Computed values

Sr2ZrRuO6 in I4/m was studied in rev-vdW-DF2 (remark: doubtful: it includes the strain energy of another functional's geometry), where its heat of formation equals -2.79 eV per atom.

NbWTe4 in P-6m2 was studied in optB88-vdW, where its average volume per atom equals 28.0 Å³ per atom.

GaAlN2 in P3m1 (+2% uniaxial strain along [0001]) was studied in CHGNet 0.3.0 (machine-learned potential), where its average volume per atom equals 11.2 Å³ per atom.

InAuCuSn in P3m1 was studied in GGA-PBEsol, where its calculated band-gap energy equals 0.00 eV.

Within GGA-PBE, ZrCuInBi in P4/nmm ((001) biaxial strain, ε = +1%) (remark: doubtful) is found to have a lattice strain Δd/d0 of the (001) planes of -1.073 %.

WMoS2Se2 in Pm was studied in DFT-LDA, where its calculated band-gap energy equals 0.69 eV. As measured, WMoS2Se2 (alloy, P63/mmc) has an optical gap of 1.74 eV (nanostructure, UV-Vis absorbance).

Within r²SCAN, SrCr2Ta2O9 in Aea2 is found to have a total magnetic moment per atom of 0.43 Bohr magnetons per atom.

Within GGA-PBEsol, CuInSe2 in P3m1 ((0001) biaxial strain, ε = +2%) is found to have an E(ε) − E(0) of 6.410 meV per atom and a mean biaxial stress (tension positive) of 2.148 GPa.

Within GGA-PBE, HfZrSe4 in I-4m2 (remark: doubtful: the gap is so narrow that the bands may be crossed or inverted) is found to have a calculated Eg^dir of 0.406 eV.

Within SevenNet-l3i5 (machine-learned potential), In3AlO6 in R3 ((0001) biaxial strain, ε = +1.6%) is found to have an average volume per atom of 12.2 Å³ per atom.

Within GGA-PBE, HfCrN in Cmmm is found to have an average DOS within approximately ±0.2 eV of the Fermi level of 0.821 states/eV per atom, a near-EF spin polarization of 10.01 % and a largest local spin magnetic moment μ_spin of 0.786 μ_B.

LaNdO3 in P3m1 was studied in SevenNet-l3i5 (machine-learned potential), where its heat of formation equals -3.39 eV per atom.